Calculated properties

At the vdW-DF3-opt2 level, Al3B3N3Sb2P in P31m, trigonal shows a mean atomic volume of 13.5 Å3/atom.
According to r2SCAN meta-GGA, Hf5ZrO2 in C2, monoclinic has a mean atomic volume of 17.2 Å3/atom.
At the r2SCAN meta-GGA level, SrPbH6 in R-3, rhombohedral shows a mean atomic volume of 11.9 Å3/atom.
At the PET-OMat-S (machine-learned potential) level, Hf3Cr2FeAu3Si6 in F222 shows a mean atomic volume of 15.7 Å3/atom.
According to r2SCAN+SOC, Pt2B in Pnnm has a mean atomic volume of 13.1 Å3/atom.
At the PET-OMat-S+D3(BJ) (machine-learned potential) level, Ga4As3Bi in P-43m, cubic shows a mean atomic volume of 25.1 Å3/atom.
According to r2SCAN-L, BaSr2Ag3O6 in C2/m, monoclinic has a mean atomic volume of 15.6 Å3/atom.
According to DFT (PBEsol), ScTiGe4 in Amm2 has a mean atomic volume of 16.7 Å3/atom.
At the r2SCAN meta-GGA level, Si2GeSn in P2/m, monoclinic shows a mean atomic volume of 24.2 Å3/atom.
According to MACE-MPA-0 (machine-learned potential), TiNi in Immm has a mean atomic volume of 13.9 Å3/atom. When TiNi (P21/m) is measured, the volume is 13.64 Å³/atom (diffraction).
At the r2SCAN meta-GGA level, PdSi in P4/nmm, tetragonal shows a mean atomic volume of 14.2 Å3/atom. In experiments on PdSi (Pnma), the volume is 14.51 Å³/atom (diffraction).
According to OFR2, Ru2Sn3Pb in Fmm2 has a mean atomic volume of 19.8 Å3/atom.